Simulation summary

At the HSE06 level, triclinic In2 Nb1 Rb1 Se6 (#1) shows a calculated minimum direct band gap of 2.10 eV.
At the PBE0 level, rhombohedral Ca1 F3 Li1 (#161) shows a calculated minimum direct band gap of 10.23 eV, a ρ of 2.80 g/cm³ and a formation energy with respect to competing phases of 70 meV per atom.
At the vdW-DF-cx level, Tl2PbSb2O5 (Cm) (no spin) shows a calculated minimum direct band gap of 1.65 eV.
According to HSE06, rhombohedral Hg2 Li3 Te4 Tl1 (#160) has a calculated minimum direct band gap of 0.82 eV.
At the HSE06 level, orthorhombic lithium orthotitanate (Li4TiO4) (#63) shows a calculated minimum direct band gap of 6.53 eV.
At the r2SCAN+U level, triclinic Cs2 F2 Fe1 O4 S1 (#2) shows a calculated minimum direct band gap of 3.41 eV.
According to HSE06, Tl2CaF4 (Pbam) has a calculated minimum direct band gap of 3.30 eV.
At the HSE06 level, tetragonal Br5 Tl3 Zn1 (#140) shows a calculated minimum direct band gap of 3.69 eV and a calculated band-gap energy (incl. SOC) of 3.36 eV.
According to r2SCAN+rVV10, tetragonal Bi2 O8 Pd5 (#115) has a calculated minimum direct band gap of 0.21 eV.
According to HSE06, hexagonal Ba1 Bi1 K1 (#189) has a calculated minimum direct band gap of 0.52 eV, a ρ of 4.70 g/cm³ and a formation energy with respect to competing phases of 73 meV per atom.
At the HSE06 level, rhombohedral Ba2 Pd1 Te1 (#166) shows a calculated minimum direct band gap of 1.10 eV.
According to HSE06, SbPoCl (P63mc) has a calculated minimum direct band gap of 0.78 eV.
At the HSE06 level, hexagonal Hf3 Li2 O7 (#173) shows a calculated minimum direct band gap of 6.35 eV, a calculated band-gap energy (incl. SOC) of 6.35 eV, a ρ of 8.21 g/cm³ and a formation energy with respect to competing phases of 9 meV per atom.
According to HSE06, Zr3O5Se (Pmmn) has a calculated minimum direct band gap of 2.86 eV.
According to HSE06, rucklidgeite (PbBi2Te4) (R-3m) has a calculated minimum direct band gap of 0.79 eV.
At the r2SCAN+rVV10 level, cubic barium monosulfide (BaS) (#216) shows a calculated minimum direct band gap of 3.59 eV. When BaS (NaCl type, Fm-3m) is measured, the smallest direct gap is 3.94 eV (single crystal, 2 K, direct gap at X point).
At the HSE06 level, tetragonal strontium gallium tantalate (Sr2GaTaO6) (#87) shows a calculated minimum direct band gap of 5.74 eV, a ρ of 7.08 g/cm³ and a formation energy with respect to competing phases of -15 meV per atom.
At the HSE06 level, cubic Ag3 Cs1 O4 Ti1 (#215) shows a calculated minimum direct band gap of 2.59 eV.
At the HSE06 level, tetragonal In1 K1 Te2 (#119) shows a calculated minimum direct band gap of 1.66 eV.
According to HSE06, beta-platinous bromide has a calculated minimum direct band gap of 2.71 eV.
According to HSE06, tetragonal Be1 F4 Mg1 (#82) has a calculated minimum direct band gap of 9.26 eV.
At the r2SCAN+U level, betaII-lithium cobalt orthosilicate shows a calculated minimum direct band gap of 3.85 eV.
According to HSE06, rhombohedral lanthanum scandium oxide (LaScO3) (#161) has a calculated minimum direct band gap of 5.87 eV. As measured, LaScO3 (Pnma) has a band gap of 6.0 eV (onset of optical conductivity).
According to r²SCAN, tetragonal Ga2 Ge1 Hg1 P4 (#121) has a calculated minimum direct band gap of 1.39 eV.